Task: estimate the HSE06@PBE result for cadmium selenate in Cmcm, orthorhombic.
Answer: theoretical minimum direct energy gap 3.756 eV

Q: What does DFT (PBEsol) give for TlAsGe₂N₄ in I4̄, tetragonal?
A: The lattice parameter a is 5.167 Å, the lattice constant c is 8.293 Å, the ρ_calc is 7.209 g/cm3, the mean nearest-neighbour distance is 2.005 Å, the shortest N–neighbor distance in the first coordination shell is 1.883 Å and the first-shell N bond distance (max.) is 1.890 Å.

Q: What does PET-OMat-S (machine-learned potential) give for CoCuAl₂ in P6̄m2, hexagonal?
A: The VRH shear modulus G is 74.37 GPa, the modulus of elasticity (Hill average) is 187.3 GPa, the elastic stiffness coefficient c11 is 205.7 GPa, the elastic stiffness coefficient c12 is 87.55 GPa, the elastic stiffness coefficient c13 is 78.33 GPa and the elastic stiffness coefficient c33 is 274.0 GPa.

Task: estimate the DFT (PBEsol) result for Ir₂PtCuAl₈ in C222, orthorhombic (+2.4% uniaxial deformation along [001]).
Answer: E(ε) − E(0) 3.919 meV per atom and σ (uniaxial, tension positive) 3.292 GPa

Task: estimate the MACE-MPA-0 (machine-learned potential) result for SnGe₃Se₂Te₂ in C2/m, monoclinic.
Answer: lowest zone-centre optic mode frequency (negative when imaginary) -67.90 cm-1

Task: estimate the HSE06@PBE result for zirconium orthosilicate in F4̄3m, cubic.
Answer: theoretical VBM–CBM gap 6.45 eV
In experiments on ZrSiO4 (I41/amd), the band gap is 7.1 eV (estimate from synchrotron-excited luminescence spectra).

Task: estimate the DFT (PBEsol) result for hcp nickel in P6₃/mmc, hexagonal (magnetic moments reversed on every other (0001) plane) (remark: doubtful: it includes the strain energy of another functional's geometry).
Answer: energy with respect to the ferromagnetically initialized state 54.60 meV per Ni atom

Task: estimate the GFN1-xTB (tight binding) result for Ga₃PAs₂ in Cm, monoclinic (-1% uniaxial deformation along [010]).
Answer: E(ε) − E(0) 0.590 meV per atom and σ (uniaxial, tension positive) -0.846 GPa

Task: estimate the DFT (PBEsol) result for CdZn₂Te₃ in P6₃mc, hexagonal.
Answer: volume 29.9 Å^3/atom

Q: What does r2SCAN meta-GGA give for In₃GaP₂As₂ in Cm, monoclinic (remark: doubtful: it includes the strain energy of another functional's geometry)?
A: The ΔH_f is -0.39 eV atom⁻¹.

Task: estimate the DFT (PBEsol) result for chalcopyrite copper gallium telluride.
Answer: theoretical minimum direct energy gap 0.361 eV
Measurements on it find a band gap of 1.18 eV (chalcopyrite).

Task: estimate the PET-MAD-S 1.6 (machine-learned potential) result for ZrMo₃N₄ in P6̄m2, hexagonal (P3m1-type order, 6% pairs of dissimilar atoms).
Answer: compression modulus 289 GPa

Q: What does r2SCAN meta-GGA give for Tl₂SrPbI₆ in C2/m, monoclinic (biaxial ε_∥ = -3%, (001) plane)?
A: The E(ε) − E(0) is 7.605 meV per atom and the average in-plane stress (tensile positive) is -0.988 GPa.

Task: estimate the DFT (PBE) result for TaMoN₂ in C2/m, monoclinic (-1.6% uniaxial deformation along [010]).
Answer: electronic density of states near the Fermi level (within about 0.4 eV) 0.383 states/eV per atom, E(ε) − E(0) 3.674 meV per atom and σ (uniaxial, tension positive) -7.019 GPa

Task: estimate the DFT (PBE) result for MnZnPI in Cm, monoclinic (biaxial ε_∥ = +2.25%, (010) plane).
Answer: lattice parameter a 7.211 Å, unit-cell edge length b 4.155 Å, lattice constant c 7.674 Å, ρ_calc 4.225 g/cm3, mean nearest-neighbour distance 2.439 Å and shortest P–neighbor distance in the first coordination shell 2.262 Å

Q: What does rev-vdW-DF2 give for cinnabar-type mercuric telluride?
A: The theoretical minimum direct energy gap is 0.583 eV.
As measured, HgTe (F-43m) has a band gap of 0 eV (a semimetal, at an unstated temperature).

Q: What does PET-OMat-S (machine-learned potential) give for R8 silicon (external pressure of 2.5 GPa)?
A: The volume is 17.7 Å^3/atom.
Experiment gives Si (Fd-3m) at ambient pressure a volume of 20.02 Å³/atom (298 K, diffraction).

Q: What does DFT (PBEsol) give for Cu₃TaSe₂S₂ in Cmm2, orthorhombic?
A: The theoretical minimum direct energy gap is 2.097 eV.

Q: What does DFT-LDA give for rock-salt silver(I) chloride in Fm3̄m, cubic?
A: The volume is 19.2 Å^3/atom.
Experimentally, it has a volume of 21.33 Å³/atom (diffraction).

Q: What does DFT-LDA give for a two-dimensional (2D) nanosheet of ReSeTe?
A: The electronic density of states near the Fermi level (within about 0.2 eV) is 0.900 states/eV per atom.

Q: What does SevenNet-l3i5 (machine-learned potential) give for HfZrN₂ in P4/mmm, tetragonal (-1.5% uniaxial deformation along [110])?
A: The E(ε) − E(0) is 3.798 meV per atom and the σ (uniaxial, tension positive) is -6.930 GPa.

Task: estimate the DFT (PBEsol) result for MnCrAsCl in P3m1, trigonal (external pressure of 4 GPa).
Answer: magnetization M 1.72 μB per atom

Q: What does DFT (PBE) give for MnP-type NiSi in Pnma (+2% biaxial strain in the (001) plane, other dimensions held)?
A: The electronic density of states near the Fermi level (within about 0.2 eV) is 0.267 states/eV per atom, the E(ε) − E(0) is 11.78 meV per atom and the average in-plane stress (tensile positive) is 7.306 GPa.

Q: What does PBE+D3(BJ) give for 3R-TaS2 in R3m?
A: The elastic stiffness coefficient c13 is 7.25 GPa, the elastic stiffness coefficient c33 is 61.09 GPa, the elastic stiffness coefficient c44 is 14.32 GPa and the ν (Hill average) is 0.246.